Computed values

ordered GaTe0.5Se0.5 (R3m, no. 160), atomically thin sheet, 1L by PBE+D3(BJ) (remark: doubtful) => EA 4.2 eV
(11-20)-oriented AlB2P2As surface (P3m1, no. 156), 3.5 Å slab by GGA-PBE => EA 4.1 eV
(11-20)-oriented Al3As2Sb surface (P3m1, no. 156), 10.3 Å slab by GGA-PBEsol => EA 4.6 eV
(010)-oriented GeSi2N4 surface (P2_1/m, no. 11), 4.4 Å slab by GGA-PBE => EA 5.2 eV
InGaSSe (P63mc), sheet, 1 layer by r²SCAN (remark: doubtful) => EA 3.8 eV
CaInAlO4 (R3m), (11-20) surface, 5.1 Å film by GGA-PBE => EA 3.3 eV
WS2 (P6_3/mmc, no. 194), atomically thin sheet, 2L by HSE06@PBE => EA 3.6 eV [experimental value: WS2 (R3m): electron affinity 3.62 eV (film, 1 layer, inverse photoemission with UPS)]
(11-20)-oriented AgScS2 surface (R3m, no. 160), 5.6 Å slab by HSE => EA 3.5 eV
MnTiI6 (R3, no. 146), atomically thin sheet, 2L by rev-vdW-DF2 => EA 5.4 eV
Sb2SeTe2 (R3m, no. 160), atomically thin sheet, 1L by HSEsol (remark: doubtful) => EA 4.1 eV
alpha-HfNBr, atomically thin sheet, 3L by rVV10 => EA 4.0 eV
WMoSTe3 (Cm, no. 8), atomically thin sheet, 3L by vdW-DF-cx (remark: doubtful) => EA 4.8 eV
(10-10)-oriented wurtzite AlN surface (P6_3mc, no. 186), 5.4 Å slab by HSE06@PBE => EA 2.8 eV [experimental value: AlN (P63mc): electron affinity 1.9 eV]
HfSn2Se6, sheet by LDA => EA 5.8 eV
(10-10)-oriented wurtzite GaN surface (P6_3mc, no. 186), 8.3 Å slab by vdW-DF2 => EA 4.3 eV [experimental value: electron affinity 4.06 eV ((10-10) face, scanning tunnelling spectroscopy in vacuum)]
Janus PtSSe (P3m1), sheet, 2 layers by LDA (remark: doubtful) => EA 5.6 eV
InGaS2 (Pmn21), (100) surface, 7.5 Å film by GGA-PBEsol => EA 4.5 eV
ZrSSe (P3m1, no. 156), atomically thin sheet, 1L by HSE (remark: doubtful) => EA 4.9 eV
β-GaSe (P6_3/mmc, no. 194), atomically thin sheet, 1L by revPBE+D3 => EA 3.4 eV [experimental value: GaSe (phase not stated): electron affinity 3.35 eV]
(010)-oriented ordered Sn0.5Ge0.5S surface (Cm, no. 8), 7.9 Å slab by HSE03 => EA 3.7 eV
WSeS, sheet by GGA-PBEsol (remark: doubtful) => EA 3.7 eV
In3Se2S (Cm, no. 8), atomically thin sheet, 2L by PBE+D4 => EA 4.6 eV
SnGe2 (P3m1), (11-20) surface, 8.6 Å film, hydrogen-capped by GGA-PBE => EA 3.9 eV
ordered Sn0.75Ge0.25Se2 (P-3m1, no. 164), atomically thin sheet, 1L by HSE03 => EA 5.4 eV